Computed values

DFT-PBEsol run on CuPt-ordered Ga2PAs (R3m), on the lattice of Al2PAs finished: shear modulus (VRH average) = 47.35 GPa, VRH Young's modulus = 116.6 GPa, c11 = 143.3 GPa, c12 = 41.20 GPa, c13 = 32.41 GPa
PET-MAD-S 1.6+D3(BJ) (machine-learned potential) run on cinnabar-type cadmium telluride, in the HgTe lattice (remark: doubtful) finished: shear modulus (VRH average) = 16.00 GPa, VRH Young's modulus = 42.37 GPa, c11 = 57.93 GPa, c12 = 24.38 GPa, c13 = 33.95 GPa, c33 = 63.33 GPa [lab value: unstrained CdTe (F-43m): shear modulus 13.9 GPa (polycrystal), Young's modulus 37.3 GPa]
PET-OMat-S (machine-learned potential) run on ZrSiC2 (P6_3mc, hexagonal) finished: shear modulus (VRH average) = 55.22 GPa, VRH Young's modulus = 148.7 GPa, c11 = 261.6 GPa, c12 = 98.86 GPa, c13 = 123.2 GPa, c33 = 242.4 GPa
MACE-MPA-0 (machine-learned potential) run on Al2TaNbO8 (Cm, monoclinic) finished: shear modulus (VRH average) = 73.49 GPa, VRH Young's modulus = 192.3 GPa, Poisson's ratio (Voigt–Reuss–Hill average) = 0.308, longitudinal sound speed in the polycrystalline material = 7.174 km/s, speed of sound (shear waves, polycrystal) = 3.777 km/s, elastic-constant Debye temperature TD = 545.5 K
PET-OMAD-S (machine-learned potential) run on GaAlAsSb (R3m, rhombohedral) finished: shear modulus (VRH average) = 30.38 GPa, VRH Young's modulus = 76.83 GPa, c11 = 97.30 GPa, c12 = 31.46 GPa, c13 = 30.53 GPa, c33 = 109.8 GPa
SevenNet-l3i5 (machine-learned potential) run on Ge3Si3N8 (R3, rhombohedral) finished: shear modulus (VRH average) = 118.3 GPa, VRH Young's modulus = 299.1 GPa, c11 = 401.4 GPa, c12 = 133.0 GPa, c13 = 102.4 GPa, c33 = 427.4 GPa
PET-MAD-S 1.6 (machine-learned potential) run on Pb3SiGe4 (P-43m, cubic) finished: shear modulus (VRH average) = 22.31 GPa, VRH Young's modulus = 58.23 GPa, c11 = 71.56 GPa, c12 = 38.89 GPa, c44 = 27.49 GPa
SevenNet-l3i5 (machine-learned potential) run on AgZnAs (F-43m) finished: shear modulus (VRH average) = 6.00 GPa, VRH Young's modulus = 17.47 GPa, c11 = 73.19 GPa, c12 = 64.26 GPa, c44 = 7.31 GPa, Poisson's ratio (Voigt–Reuss–Hill average) = 0.457
MACE-MPA-0 (machine-learned potential) run on TaMo7 (C2/m, monoclinic) finished: shear modulus (VRH average) = 111.0 GPa, VRH Young's modulus = 297.7 GPa, Poisson's ratio (Voigt–Reuss–Hill average) = 0.341, longitudinal sound speed in the polycrystalline material = 6.443 km/s, speed of sound (shear waves, polycrystal) = 3.169 km/s, elastic-constant Debye temperature TD = 420.4 K
SevenNet-l3i5 (machine-learned potential) run on nickel oxide (NiO) (R-3m, rhombohedral) finished: shear modulus (VRH average) = 81.65 GPa, VRH Young's modulus = 209.2 GPa, Poisson's ratio (Voigt–Reuss–Hill average) = 0.281, longitudinal sound speed in the polycrystalline material = 6.378 km/s, speed of sound (shear waves, polycrystal) = 3.521 km/s, elastic-constant Debye temperature TD = 553.2 K [lab value: shear modulus 90.77 GPa (298 K, Voigt-Reuss-Hill average of measured pseudocubic elastic constants), Young's modulus 231.9 GPa (single crystal, 298 K, Voigt-Reuss-Hill average of measured pseudocubic elastic constants), Poisson's ratio 0.278 (trigonal, single crystal, 296 K, Hill average from single-crystal constants, ultrasonic pulse), longitudinal speed of sound 6.58 km/s (trigonal, single crystal, 296 K, Hill average from single-crystal constants, ultrasonic pulse), transverse speed of sound 3.614 km/s (trigonal, single crystal, 300 K, Hill average from single-crystal constants, ultrasonic pulse), Debye temperature 579.2 K (trigonal, single crystal, 296 K, from elastic constants, ultrasonic pulse)]
EAM (force field) run on Co2NiCu (P-6m2, hexagonal) finished: shear modulus (VRH average) = 65.94 GPa, VRH Young's modulus = 173.6 GPa, c11 = 262.9 GPa, c12 = 135.2 GPa, c13 = 85.31 GPa, c33 = 282.8 GPa
PET-OMat-S (machine-learned potential) run on PtMg2 (Fm-3m, cubic) finished: shear modulus (VRH average) = 19.64 GPa, VRH Young's modulus = 54.14 GPa, c11 = 104.9 GPa, c12 = 58.80 GPa, c44 = 17.64 GPa